{"compound": "YHf2", "space_group": "R-3m", "method": "MACE-MPA-0 (machine-learned potential)", "incompressibility [GPa]": 82}
{"compound": "Sb2Te3", "space_group": "P21/m", "method": "HSE06", "remark": "doubtful", "hole effective mass (harmonic mean over directions) [m_0]": 0.519, "measured": "Sb2Te3 (R-3m): hole mass = 0.34 m_e (lower valence band, pocket principal axis m2)"}
{"compound": "Ag2HgGeS3Te", "space_group": "Cm", "system": "-1.5% biaxial strain in the (001) plane", "method": "GW (G0W0 from r2SCAN)", "theoretical bandgap [eV]": 0.79}
{"compound": "Zn3S2Se", "space_group": "I-4m2", "system": "-1.5% biaxial strain in the (100) plane, other dimensions held", "method": "r2SCAN0", "theoretical bandgap [eV]": 4.05}
{"compound": "Zr2SiAsTe2", "space_group": "P-4m2", "method": "rVV10", "remark": "without LO-TO splitting", "ω_max(Γ) [cm^-1]": 318}
{"compound": "BaCaPtO3 (barium calcium platinum oxide)", "space_group": "C2/m", "method": "PBEsol", "volume [Å^3/atom]": 15.1}
{"compound": "In2Si2O7", "space_group": "C2/m", "method": "AM05", "E_form [eV atom⁻¹]": -2.26}
{"compound": "LiVCoAl intermetallic", "space_group": "F-43m", "system": "+1.2% biaxial strain in the (001) plane", "method": "PET-OMat-S (machine-learned potential)", "wavenumber of the lowest-lying optical phonon at the Brillouin zone centre (negative if imaginary) [cm^-1]": 221.1}
{"compound": "La2O3 (lanthanum oxide)", "space_group": "P42/mcm", "method": "HSE06", "theoretical bandgap [eV]": 2.55, "measured": "La2O3 (P-3m1): band gap = 5.5 eV (optical edge)"}
{"compound": "RbVI3 (rubidium vanadium iodide)", "space_group": "P63/mmc", "system": "on the lattice of CsVI3", "method": "r²SCAN", "largest on-site spin moment [Bohr magnetons]": 2.799, "measured": "unstrained RbVI3 (P63/mmc): ordered moment = 1.4 μB (for V, extrapolated to 0 K)"}
{"compound": "GaS", "space_group": "Pnnm", "method": "PBEsol", "volume [Å^3/atom]": 19.9, "measured": "GaS (P63/mmc): volume = 21.57 Å³/atom (diffraction)"}
{"compound": "KNa2AuSe2 (potassium sodium gold selenide)", "space_group": "Pnnm", "method": "LDA", "theoretical minimum direct band gap [eV]": 2.361}
{"compound": "YAlIn2N4", "space_group": "P-42m", "method": "TM", "electron effective mass m* [m_0]": 0.17}
{"compound": "PbAl2ZrO6", "space_group": "P-3m1", "method": "MACE-MPA-0 (machine-learned potential)", "volume [Å^3/atom]": 12.5}
{"compound": "CaLiLuIn intermetallic", "space_group": "F-43m", "method": "BEEF-vdW", "volume [Å^3/atom]": 26.7}
{"compound": "LuAlO3 (lutetium aluminum oxide)", "space_group": "Imma", "method": "HSE06", "volume [Å^3/atom]": 10.0}
{"compound": "Ti2AgAl3", "space_group": "P3m1", "method": "EAM (force field)", "remark": "without LO-TO splitting", "ω_max(Γ) [cm^-1]": 285}
{"compound": "orthorhombic SiS2", "system": "-1% uniaxial strain along [100]", "method": "rev-vdW-DF2", "remark": "without LO-TO splitting", "ω_max(Γ) [cm^-1]": 600, "measured": "unstrained SiS2 (bulk chain structure of edge-sharing tetrahedra, Ibam): highest zone-centre phonon = 630 cm⁻¹ (Raman)"}
{"compound": "Cu6AuAl intermetallic", "space_group": "P-6m2", "method": "HISS", "remark": "doubtful", "DOS within ~0.2 eV of E_F [states/eV per atom]": 0.159}
{"compound": "KRhSe2 (potassium rhodium selenide)", "space_group": "P-3m1", "method": "PBEsol", "remark": "without LO-TO splitting", "ω_max(Γ) [cm^-1]": 240}
{"compound": "MgCu2SiSe4", "space_group": "Pmn21", "system": "-2.4% uniaxial strain along [010]", "method": "r²SCAN", "lattice parameter a [Å]": 8.039, "unit cell dimension b [Å]": 6.619, "c [Å]": 6.542, "mass per unit volume [g cm⁻³]": 4.726, "average nearest-neighbor distance ⟨d_NN⟩ [Å]": 2.351, "minimum first-shell distance around Mg [Å]": 2.549, "measured": "MgCu2SiSe4 (Pmn21): a = 7.953, b = 6.797, c = 6.507 Å (293 K, diffraction, on the paper's own axes); unstrained MgCu2SiSe4 (orthorhombic, Pmn21): density = 4.676 g/cm³ (single crystal, calculated from X-ray cell)"}
{"compound": "Sc3Au2Rh intermetallic", "space_group": "P4/mmm", "method": "r²SCAN", "c-axis resistivity–mean free path product [10⁻¹⁶ Ω m²]": 12.77}
{"compound": "Zn3Al intermetallic", "space_group": "C2/m", "system": "-2% biaxial strain in the (010) plane", "method": "HSE06", "DOS within ~0.2 eV of E_F [states/eV per atom]": 0.251, "average Fermi velocity [10⁵ m/s]": 14.43}
{"compound": "LiAgIn2Se2S2", "space_group": "C2", "method": "PBEsol", "remark": "doubtful", "orientationally averaged electronic relative permittivity ε_r,∞": 7.098, "orientationally averaged refractive index in the long-wavelength limit": 2.664}